DFT results

Formula  Symmetry  System  experimental value  Method  Remark  Result
Cd3Sn2CuO6  P4mm, no. 99  -  -  DFT (LDA)  -  formation enthalpy -0.9 eV atom⁻¹
BiSbTe3  -  two-dimensional (2D) nanosheet, +0.5% biaxial strain in its plane  -  DFT-PBEsol  -  nearest-neighbor distance averaged over all atoms 3.044 Å; z_max − z_min of the atomic positions 7.393 Å; min. Bi–1NN distance 3.040 Å; first-shell Bi bond distance (max.) 3.227 Å
NaLiTe2  P63/mmc, no. 194  -  -  r²SCAN+D3(BJ)  -  theoretical E_g^dir 0.427 eV
RbNbF3  Pm-3m, no. 221  at 12 GPa  -  PET-MAD-S 1.6 (machine-learned potential)  -  mean atomic volume 14 A^3/atom
CoNi4Si10  R-3m, no. 166  +1.5% uniaxial strain along [0001], other dimensions held  -  DFT (LDA)  -  DOS within ~0.4 eV of E_F 0.229 states/eV per atom; total energy per atom referenced to zero strain 2.627 meV atom⁻¹; uniaxial stress (+ tensile, − compressive) 4.219 GPa
SiSn  F-43m, no. 216  +2% uniaxial strain along [111], other dimensions held  -  PBE0  doubtful: the step to a band edge, which was taken from another method's bands, may not hold here  theoretical band gap E_g 1.5 eV
PbSiC2  P-4m2, no. 115  -  -  DFT-PBE  -  mean atomic volume 14 A^3/atom
HfTaC  P3m1  -  -  DFT-r2SCAN  -  frequency of the lowest Γ-point optical mode (negative values denote imaginary frequencies) 109.8 cm^-1
InNi3  Pmmm, no. 47  -  -  PET-OMat-S (machine-learned potential)  without LO-TO splitting  highest phonon wavenumber at q = 0 (without LO–TO splitting) 239 cm^-1
2H-CuAlO2  P63/mmc, no. 194  -1% biaxial strain in the (0001) plane  unstrained CuAlO2 (P63/mmc): volume = 9.99 Å³/atom (diffraction)  rigid-ion Morse (force field)  -  mean atomic volume 10 A^3/atom
PbSiP2  P3m1  -0.8% biaxial strain in the (0001) plane  -  PBE+D3(BJ)  -  mean atomic volume 25 A^3/atom
VNbO4  Cmmm, no. 65  +3% biaxial strain in the (001) plane  -  DFT-r2SCAN  -  first-shell V bond distance (max.) 2.107 Å; ε_zz (z normal to the (001) plane) -3.656 %
IrNiSi4  R-3m, no. 166  -  -  MACE-MPA-0 (machine-learned potential)  -  compression modulus 169 GPa
Al2AsSb  P3m1  -  -  DFT-PBEsol  doubtful: the gap is so narrow that the bands may be inverted  CBM effective mass 0.10 mₑ
HfWN  P31m, no. 157  +2.4% biaxial strain in the (11-20) plane, other dimensions held  -  DFT-r2SCAN  -  nearest-neighbor distance averaged over all atoms 2.151 Å; min. N–1NN distance 2.081 Å; first-shell N bond distance (max.) 2.278 Å
FeCuSi2  Pmn21, no. 31  -  -  rSCAN  -  magnetic moment per atom 0.2 μB per atom
Sn3SeTe2  P-3m1  -1.2% biaxial strain in the (0001) plane  -  DFT-PBE  -  mean atomic volume 31 A^3/atom
In3GaN4  Pmmm, no. 47  at 3 GPa  -  DFT-PBEsol  doubtful  DOS within ~0.2 eV of E_F 0.202 states/eV per atom
Sr2HfZrO6  Pmm2, no. 25  -  -  DFT-PBEsol  -  CBM effective mass 0.57 mₑ
In2NP  P3m1, no. 156  -  -  B3LYP  doubtful: the k-mesh, or the interpolation on it, may be too coarse  theoretical band gap E_g 0.5 eV
TaWC2  P4/mmm  -0.75% biaxial strain in the (001) plane  -  RPBE  -  DOS within ~0.2 eV of E_F 0.391 states/eV per atom; average band velocity magnitude at E_F 8.496 10⁵ m/s
Nb2O5  P21/m  -  Nb2O5 (phase not stated): density = 4.47 g/cm³ (given as specific gravity)  PBE+D3(BJ)  -  cell length a 6.687 Å; unit cell dimension b 3.806 Å; lattice parameter c 7.047 Å; ρ 4.922 g cm⁻³; nearest-neighbor distance averaged over all atoms 1.844 Å; β (conventional cell) 90.04 deg
NaCl-type YS  -  -  -  PET-MAD-S 1.6 (machine-learned potential)  without LO-TO splitting  highest phonon wavenumber at q = 0 (without LO–TO splitting) 284 cm^-1
BaCd2P2  P-3m1, no. 164  -  -  DFT-PBE  -  mean atomic volume 26 A^3/atom
10H-SiC  P3m1, no. 156  -1% uniaxial strain along [0001]  -  DFT-PBEsol  -  mean ε_trans 0.100 %
PbTiCSn  P3m1, no. 156  -  -  DFT-PBE  -  mean atomic volume 21 A^3/atom
NaBr  Fm-3m, no. 225  on the lattice of NaCl  unstrained NaBr (rock salt, Fm-3m): band gap = 7.1 eV (mostly low-temperature values)  RPBE  -  theoretical E_g^dir 4.642 eV
YAlN2  R-3m, no. 166  -  -  MACE-MPA-0 (machine-learned potential)  -  formation enthalpy -1.3 eV atom⁻¹
CuZn5O6  P3m1, no. 156  -  -  SevenNet-0 (machine-learned potential)  without LO-TO splitting  highest phonon wavenumber at q = 0 (without LO–TO splitting) 516 cm^-1
YGaP2  P-4m2  -  -  DFT-PBE  -  formation enthalpy -0.6 eV atom⁻¹
Zr3Mo4CrN8  P3m1, no. 156  -1.6% uniaxial strain along [0001]  -  DFT-PBEsol  doubtful  mean atomic volume 10 A^3/atom
TiVSi4  Amm2, no. 38  -  -  DFT-PBEsol  -  mean atomic volume 13 A^3/atom